TbAu3Al7 (R-3c): calculated and measured properties

### Volume
| source | value | notes |
|---|---|---|
| r2SCAN | 17.85 Å³/atom | calculated |
| expt. | 17.75 Å³/atom | diffraction |